DFT results

PbThSe3 [Pnma] by r²SCAN+rVV10 => V/N 28.0 Å³/atom
Cs3TlV2O6F2 [P2_1/m] by DFT-r2SCAN => V/N 21.2 Å³/atom
CsFe(CN)3 [Fm-3m] by r²SCAN+rVV10 => V/N 17.0 Å³/atom
Sr2RuH6 [Fm-3m] by DFT-r2SCAN => V/N 12.2 Å³/atom; vs observed: volume 12.19 Å³/atom (diffraction)